Calculated properties

| formula | space group | system | functional | remark | result | expt. |
|---|---|---|---|---|---|---|
| Ti3ON(11-23) surface | R3c, No. 161 | - | LDA | - | surface energy σ 2.32 J m⁻² | - |
| ZnCsPO4 | Pna2_1, No. 33 | - | NEVPT2 | - | Co²⁺ ⁴A_2 → ⁴T_1(F) transition energy 0.886 eV; d–d excitation energy to the ⁴T_1(P) state of Co(II) 2.50 eV | - |
| Ba2CaBi2 | Cmc21 | Bi on Ba's site | the study of a defect in DD-RSH-CAM (with r2SCAN+rVV10's lattice and size correction) | - | DD-RSH-CAM donor ionization energy 0.66 eV; defect acceptor level above the VBM (DD-RSH-CAM) 0.81 eV; min(ET − EV, EC − ET) for the deepest defect level in DD-RSH-CAM 0.66 eV | - |
| Rb2GeTe5 | I4/mcm, No. 140 | - | r2SCAN | - | E_f -0.59 eV per atom | - |
| Zn2CdMg2Se5(101) surface | I-4m2, No. 119 | - | r2SCAN+rVV10 | - | surface energy σ 0.64 J m⁻² | - |
| Hg7CaCs16I8Br24 | Cm, No. 8 | - | HSEsol | - | theoretical band gap in the presence of spin-orbit coupling 3.42 eV; density 4.47 g/cm³; decomposition energy ΔEd (compound minus competing phases) 21 meV/atom | - |
| chalcopyrite CdSnP2 | I-42d | - | derived from a search for surface states (r2SCAN) | may differ on a face or cut of like energy | bulk bandgap retention at the surface with a semilocal functional 100 % | - |
| scheelite-type ScVO4 | I41/a | - | the study of doping limits (r2SCAN, against HSE06's band edges) | - | E_pin(p-type) − E_VBM 1.54 eV; n-type doping limit below the CBM 0.21 eV | - |
| AgCd2GaO4 | I-42m | - | r2SCAN | - | E_f -1.25 eV per atom | - |
| CdSe | P4/nmm, No. 129 | - | r2SCAN+rVV10 | - | density 6.44 g/cm³; cohesive energy Ec 2.60 eV per atom | CdSe (P63mc): cohesive energy = 2.46 eV per atom (Born-Haber cycle); CdSe (hexagonal 6mm, P63mc): density = 5684 kg/m³ |
| Os2Pr | P6_3/mmc, No. 194 | - | r2SCAN | - | cell volume per atom 19.0 Å^3/atom | Os2Pr (Fd-3m): volume = 18.75 Å³/atom (diffraction) |
| Be2Si2As3P | C2, No. 5 | - | r2SCAN | - | compression modulus 88 GPa | - |
| Ca2Ge | Pnma, No. 62 | - | r2SCANh | - | E_f -0.73 eV per atom | - |
| half-Heusler MgLiP | - | - | r2SCAN+rVV10 | - | shear modulus 47 GPa; tensile modulus 111 GPa | - |
| VMnAgO4 | Pnma, No. 62 | element: Mn | PBEsol+U+V (U and V by linear response) | - | PBEsol+U+V max. site moment 4.18 Bohr magnetons | - |
| Bi11In20SbSe48 | F222 | no spin | HSEsol | - | E_f -0.45 eV per atom | - |
| Ir2AsO6 | C2/m, No. 12 | - | PBEsol | - | compression modulus 136 GPa | - |
| Bi2O2Te | I4/mmm, No. 139 | face: (0 0 1) | a learned potential, on slabs that it relaxed and DFT didn't | - | ⟨γ⟩_Wulff (MLIP-relaxed slabs, not DFT-relaxed) 0.58 J m⁻²; area fraction of the dominant facet family in the Wulff shape (MLIP-relaxed slabs, no DFT relaxation) 30 %; flatness of the Wulff polyhedron based on surface slabs relaxed only with a machine-learned force field 1.1; elongation of the Wulff polyhedron based on surface slabs relaxed by a machine-learned force field instead of DFT 1; ECS sphericity from MLFF-relaxed slabs without DFT relaxation 0.97; area fraction of {001} facets in the Wulff shape (MLIP-relaxed slabs, no DFT relaxation) 0.00 % | - |
| InAsS4 | I-4 | - | HSEsol | - | cell volume per atom 25.4 Å^3/atom | - |
| Bi2Ca3O(150) surface | Cmcm, No. 63 | - | r2SCAN | - | work function φ 3.76 eV | - |
| Zr4Sb2O11 | C2/c, No. 15 | - | r2SCAN | - | net spin moment 0.00 Bohr magnetons per atom | - |
| LiMgAs | F-43m | - | r2SCAN+rVV10 | - | density 3.03 g/cm³; decomposition energy ΔEd (compound minus competing phases) -90 meV/atom; cohesive energy Ec 3.05 eV per atom | - |
| Sb2S | P-3m1, No. 164 | - | r2SCAN+D4 | - | cell volume per atom 27.6 Å^3/atom | - |
| Sc3ZnN | R-3c | (10-14) surface | r2SCAN | - | work function φ 2.53 eV | - |
| CuCd2GaTe4 | I-42m | - | HSE06 | - | theoretical bandgap energy 1.29 eV | - |
| Ca2ZnAsN | P4/mmm | - | r2SCAN+rVV10 | - | cell volume per atom 18.3 Å^3/atom | - |
| Lu7Y8WO32 | P1, No. 1 | - | HSE06 | - | theoretical bandgap energy 1.89 eV | - |
| BaKAsO4(001) surface | Pnma, No. 62 | - | r2SCAN+rVV10 | - | surface energy σ 0.70 J m⁻² | - |
| AlGaAsP | Pmm2, No. 25 | - | r2SCAN+rVV10 | - | density 3.93 g/cm³; decomposition energy ΔEd (compound minus competing phases) 23 meV/atom; cohesive energy Ec 3.91 eV per atom | - |
| VSe7F48 | R-3, No. 148 | - | HSE06+D3 | - | E_f -1.75 eV per atom | - |
| La3BO3N2 | Pnma, No. 62 | - | r2SCAN | - | shear modulus 57 GPa; tensile modulus 149 GPa | - |
| Sr3WO6 | R-3 | - | r2SCAN+rVV10, without spin-orbit coupling, averaged at 300 K, over all directions | - | avg. mh* 5.67 m0 | - |